Crystal & Space group & System & Method & Remark & Result & experiment \\
\hline
zirconium vanadium carbide ZrVC2 & P4/mmm & (110) facet, film thickness 4.4 Å & PBEsol & - & ⟨d_NN⟩ 2.062 angstrom; film thickness t from the outermost nuclear positions 2.339 angstrom; closest atom–atom distance 1.927 angstrom & - \\
rock-salt lead(II) telluride & - & - & PBE & - & cell volume per atom 35.4 Å3/atom & volume = 33.90 Å³/atom (diffraction) \\
nickel & - & (111)-oriented slab, roughly 14 Å in thickness, outermost Ni sites occupied by Fe & LDA & doubtful & magnetic moment per atom 1.03 μB/atom & - \\
Mg5S4Te & R-3m & - & MACE-MPA-0 (machine-learned potential) & - & cell volume per atom 19.3 Å3/atom & - \\